DFT results

At the PBE level, matlockite-type bismuth(III) oxychloride shows a volume of 20.8 Å3/atom. Experiment gives it a volume of 18.49 Å³/atom (293 K, diffraction).

According to r2SCAN+rVV10, tantalum(V) chloride (C2/m, #12) has a volume of 26.1 Å3/atom. When TaCl5 (C2/m) is measured, the volume is 26.38 Å³/atom (193 K, diffraction).